Simulation summary

compound, symmetry, system, functional, remark, result, expt.
NbMo, #129, 2/2 superlattice, PBEsol, -, E_form -0.1 eV atom⁻¹, -
cubic Laves phase HfW₂, -, -, PBE, -, atomic volume 18 Å³ per atom, volume 18.16 Å³/atom (diffraction)
HfAu₂Al, #225, keeping the HfAu₂In lattice, PBEsol, -, "average nearest-neighbour interatomic distance 2.895 Å; ⟨dNN⟩ (Al site, 8-fold coordination) 2.895 Å", -
In2AlN3, P-3m1, -2.4% uniaxial strain along [0001], GLLB-SC, -, conduction-band effective mass 0.17 m₀, -
HfNbC₂, #123, -, PBE, -, atomic volume 12 Å³ per atom, -
HfZrNb₂N₄, #187, keeping the HfTaNb₂N₄ lattice, r2SCAN, -, electronic DOS in a window of about ±0.2 eV centered on the Fermi energy 0.327 states/eV per atom, -
rock-salt lanthanum monosulfide, #225, under biaxial strain of -0.8% in the (001) plane, PBEsol, -, electron-phonon resistivity at 300 K 14 micro-ohm cm, "unstrained LaS (cubic, Fm-3m): resistivity 25 μΩ cm"
ZnCdC₂O₆, #148, -, HSE06@PBE, -, computed Eg 5.3 eV, -
hcp calcium, -, relaxed from Cmcm, PBE, doubtful: it includes the strain energy of another functional's geometry, energy relative to the face-centred cubic (fcc) structure 2.09 meV atom⁻¹, -
L10 PtZn, -, -, PBEsol+SOC, -, computed Eg 0.0 eV, -
zircon-type YAsO4, I41/amd, -, PBEsol, without LO-TO splitting, maximum zone-center phonon frequency (no LO-TO splitting) 863 1/cm, "highest zone-centre phonon 888 cm⁻¹ (powder, Raman)"
MgAl7, P-6m2, -, PBE, -, atomic volume 17 Å³ per atom, -
W₂AgPt, #25, keeping the W₂IrPt lattice, PBE, -, electronic DOS in a window of about ±0.2 eV centered on the Fermi energy 0.521 states/eV per atom; average vF 3.937 10⁵ m/s, -
hcp cadmium, #194, -, r2SCAN, -, phonon-limited in-plane resistivity ρab at 300 K 11.77 micro-ohm cm; phonon resistivity ρph parallel to c at T = 300 K 19.36 micro-ohm cm; electron-phonon coupling strength λ 0.816; electronic MFP λe (T = 300 K) 9.746 nm, "resistivity 6.87 μΩ cm (single crystal, in the basal plane, 298 K), resistivity 7.79 μΩ cm (hexagonal, single crystal, along c, 273 K), electron–phonon coupling constant 0.42 (by McMillan's formula, from superconducting Tc)"
CuAu-ordered GaAlAs₂, #115, "ε_[001] = -3.6%, uniaxial", HSE06@PBE, -, computed Eg 1.6 eV, -
B2 PdCu, #221, under biaxial strain of -2.4% in the (001) plane, PBE, -, "(ρλ)_c 10.33 10⁻¹⁶ Ω m²; strain energy per atom 3.459 meV atom⁻¹; average in-plane normal stress (+ tensile, − compressive) -1.265 GPa", -
Sr₃LaBi₂, #71, -, SevenNet-0 (machine-learned potential), -, polycrystalline transverse sound velocity 1.254 km s⁻¹; elastic-constant Debye temperature TD 123.3 K, -
hexagonal molybdenum phosphide, -, at a pressure of 16 GPa, PBEsol, -, computed Eg 0.0 eV, "MoP (P-6m2) at ambient pressure: band gap 0 eV (a metal, no gap)"
TiMoN₂, #187, -, WC, -, electronic DOS in a window of about ±0.2 eV centered on the Fermi energy 0.347 states/eV per atom; average vF 2.079 10⁵ m/s, -
NaInSe2, R-3m, -2.4% biaxial strain in the (0001) plane, PBEsol, -, relative change in the (0001) interplanar spacing 1.743 %, -
Pd (palladium), -, "biaxially strained by +2.25% in the (001) plane, cell otherwise fixed", PBEsol, -, phonon-limited in-plane resistivity ρab at 300 K 9.969 micro-ohm cm; phonon resistivity ρph parallel to c at T = 300 K 10.28 micro-ohm cm; electron-phonon coupling strength λ 0.380; electronic MFP λe (T = 300 K) 6.523 nm, "unstrained Pd (Fm-3m): resistivity 10.7 μΩ cm (293 K), resistivity 11 μΩ cm (bulk value)"
TiWC, P3m1, -, PET-OMat-S (machine-learned potential), -, bulk elastic modulus 223 GPa, -
BaTe₃ (barium tritelluride), #113, -, LDA, "doubtful: the cells may differ in a second way, such as a distortion that only some of them made, so their differences needn't come from the stated change", reciprocal of the direction-averaged inverse hole effective mass 0.425 m₀, -
BeTe (beryllium telluride), #216, under biaxial strain of +0.75% in the (001) plane, PET-OMAD-S (machine-learned potential), -, Tr(κL)/3 at 300 K 83.34 W/m-K; lattice thermal conductivity perpendicular to the c axis at 300 K 83.37 W/m-K; κph ∥ c at 300 K 83.27 W/m-K; lattice thermal conductivity (κxx + κyy + κzz)/3 at 300 K with one isotope per element 161.0 W/m-K, -